1. Ir1 O6 Ru1 Sr1 in P312, no. 149: DFT (PBEsol) density of states N(E) averaged over approximately E$_{F}$ ± 0.4 eV 0.586 states/eV per atom, spin polarization near E$_{F}$ 13.87 %, maximum local spin moment 0.785 μB
2. Ir1 O4 Ru1 in I4$_{1}$md, no. 109, (110) surface plane, 4.5 Å slab: DFT-LDA density of states N(E) averaged over approximately E$_{F}$ ± 0.2 eV 0.870 states/eV per atom
3. Rh1 Ta8 in I4/mmm, no. 139, (100) surface plane, 9.7 Å slab: HSEsol WF 3.94 eV
4. Ag4 Al3 in C2/m, no. 12: PET-OMat-S (machine-learned potential) E$_{f}$ -0.06 eV/atom
5. Pt3 V2 in I4/mmm, no. 139, neutral boron at an interstitial site, simulation box of 25 atoms: DFT (PBEsol) density of states N(E) averaged over approximately E$_{F}$ ± 0.4 eV 0.788 states/eV per atom
6. C5 Ta3 V2 in C2/m, no. 12, germanium incorporated on the carbon sublattice (next to 3 Ta and 3 V), substituted fraction x = 1/15: r2SCAN meta-GGA density of states N(E) averaged over approximately E$_{F}$ ± 0.4 eV 0.348 states/eV per atom
7. Li2 Na2 P2 Sr1 in R$\bar{3}$m, no. 166, (11$\bar{2}$0) surface plane, 6.6 Å slab: DFT (PBEsol) ionization energy 3.50 eV
8. InAlSe2 in P-1, (010) surface, 20.2 Å film: HSE06 hybrid DFT ionization energy 5.28 eV
9. ordered Mg$_{0.125}$Cd$_{0.125}$Hg$_{0.75}$S in P$\bar{4}$2m, no. 111, selenium incorporated on the sulfur sublattice (next to 1 Cd and 3 Hg), substituted fraction x = 1/16: PBEsol+D3 computed energy of the lowest unoccupied state relative to the highest occupied state 0.162 eV
10. lead cobalt tungstate in C2/m, no. 12, vanadium incorporated on the tungsten sublattice, substituted fraction x = 1/4: r2SCAN meta-GGA (remark: not the ground state) length of lattice vector a 9.696 Å, length of lattice vector b 5.581 Å, cell length c 5.634 Å, average nearest-neighbor distance at the 6-coordinate dopant site 1.898 Å, relative variation of the volume per atom -2.083 %
11. Co1 Pt4 Zn1 in P4/mmm, no. 123: DFT (PBEsol) E$_{f}$ -0.23 eV/atom
12. Ag4 Al2 Co1 Mn1 S8 in C2, no. 5: DFT (PBEsol) density of states N(E) averaged over approximately E$_{F}$ ± 0.4 eV 0.464 states/eV per atom, spin polarization near E$_{F}$ 31.95 %, maximum local spin moment 3.387 μB, alloy formation enthalpy from the I$\bar{4}$ parent compounds Ag$_{2}$MnAlS$_{4}$ and Ag$_{2}$CoAlS$_{4}$ 2.417 meV per atom
13. Cl6 Cs1 In1 V1 in P312, no. 149, (11$\bar{2}$0) surface plane, 9.8 Å slab: r2SCAN meta-GGA (remark: not the ground state; doubtful: the cell's symmetry or starting geometry may have kept it from a lower structure) magnetization M 0.26 μB per atom
14. Mg1 Te3 Zn2 in Cc, no. 9: DFT (PBEsol) V/N 29.7 A^3/atom
15. Ac1 B1 Li2 S4 in I$\bar{4}$2m, no. 121, (100) surface plane, 9.5 Å slab: r2SCAN meta-GGA computed smallest valence-to-conduction band gap at the same k-point 2.357 eV
16. O3 V1 Zn1 in P$\bar{1}$, no. 2, (001) surface plane, 19.9 Å slab: HSE06 hybrid DFT average nearest-neighbor distance 1.806 Å, vertical distance between the film's topmost and bottommost nuclei 18.76 Å, shortest interatomic distance 1.656 Å
17. stannite Ag2CdGeSe4 in I-42m, Mg substituting for Ag, 1 in 8: SCAN+rVV10 computed energy of the lowest unoccupied state relative to the highest occupied state 0.000 eV
18. MgY2Pd3Al4 in P-4m2, neutral Y-on-Mg antisite, 40-atom cell: DFT-LDA density of states N(E) averaged over approximately E$_{F}$ ± 0.4 eV 0.593 states/eV per atom
19. Au1 Ge1 La1 in P$\bar{6}$m2, no. 187, zinc incorporated on the germanium sublattice, substituted fraction x = 1/12: PET-OMat-S (machine-learned potential) ΔE$_{sub}$ 0.54 eV
20. Pb3Zr2TiO9 in P3m1, neutral Ti-on-Pb antisite (site 2 of 3), 30-atom cell: r2SCAN meta-GGA (remark: doubtful) maximum local spin moment 1.051 μB
21. Al1 Zn7 in P$\bar{6}$m2, no. 187, neutral aluminum monovacancy, Zn-rich environment, 48 atoms per supercell: DFT (PBEsol) formation energy 0.42 eV
22. Sc1 Se3 Si1, germanium incorporated on the silicon sublattice in a sheet, substituted fraction x = 1/8: DFT-LDA conduction band minimum below the vacuum level 5.12 eV
23. Sn5Ge3Si4 in Pm, neutral Si-on-Sn antisite (site 5 of 5), 24-atom cell, from the pure elements: HSE06 hybrid DFT (remark: doubtful: it includes the strain energy of another functional's geometry) formation energy 0.01 eV
24. Co3 Ni2 Pd1 in P3m1, no. 156, (11$\bar{2}$0) surface plane, 3.8 Å slab: DFT (PBEsol) WF 4.65 eV
25. ordered TiTa$_{0.5}$Nb$_{0.5}$C in P3m1, no. 156, neutral niobium self-interstitial, 48-atom supercell, elemental reference states: DFT (PBEsol) formation energy 3.48 eV
26. copper metasilicate in Pmma, no. 51: r²SCAN+D3(BJ) (remark: not the ground state) length of lattice vector a 8.609 Å, length of lattice vector b 2.832 Å, cell length c 4.598 Å, crystallographic density D$_{x}$ 4.136 g/cm³, average nearest-neighbor distance 1.685 Å, average distance d$_{avg}$ from Si to the 4 nearest atoms 1.639 Å; vs expt.: a = 8.774, b = 2.833, c = 4.636 Å (orthorhombic, CuGeO3 type, powder, standard setting, X-ray diffraction, on the paper's own axes)
27. Ag1 Cl3 Na2 in Immm, no. 71, (100) surface plane, 7.9 Å slab: HSE06 hybrid DFT computed smallest valence-to-conduction band gap at the same k-point 3.928 eV
28. Ag1 Au8 Pd2 in C2/m, no. 12, (001) surface plane, 12.3 Å slab: SG4 WF 4.83 eV
29. GaSe in Cm: r²SCAN+D3(BJ) length of lattice vector a 6.502 Å, length of lattice vector b 3.758 Å, cell length c 8.322 Å, crystallographic density D$_{x}$ 5.032 g/cm³, average nearest-neighbor distance 2.443 Å, average distance d$_{avg}$ from Se to the 3 nearest atoms 2.456 Å; vs expt.: GaSe (hexagonal (lamellar)): density 5.01 g/cm³
30. Ta4SeS7 in Pm: rev-vdW-DF2 (remark: doubtful: the cells may differ in a second way, such as a distortion that only some of them made, so their differences needn't come from the stated change) density of states N(E) averaged over approximately E$_{F}$ ± 0.4 eV 0.519 states/eV per atom, alloy formation enthalpy from the R3m parent compounds TaSe$_{2}$ and TaS$_{2}$ 1.907 meV per atom
31. Bi2 Ca1 In3 in C2/c, no. 15: r2SCAN meta-GGA density of states N(E) averaged over approximately E$_{F}$ ± 0.4 eV 0.348 states/eV per atom
32. Ag1 Sr4 in R$\bar{3}$m, no. 166: BEEF-vdW density of states N(E) averaged over approximately E$_{F}$ ± 0.4 eV 1.032 states/eV per atom